PdGa5 (I4/mcm): calculated and measured properties

Lattice constant a. Calculations give 6.428 Å with r2SCAN and 6.398 Å with PBEsol. Measurements give 6.435 Å (powder XRD) and 6.448 Å (Ga5Pd type).

Volume. Calculations give 17.1 Å³/atom with r2SCAN, 16.86 Å³/atom with r²SCAN+rVV10, 16.87 Å³/atom with PET-OMAD-S (machine-learned potential), 17.88 Å³/atom with PBE and 16.88 Å³/atom with PBEsol. In the lab it is 17.33 Å³/atom (diffraction).

Electron-phonon coupling. Calculations give 0.5 with r2SCAN. Experiment gives 0.49 (single crystal, by McMillan's formula, inverted McMillan formula).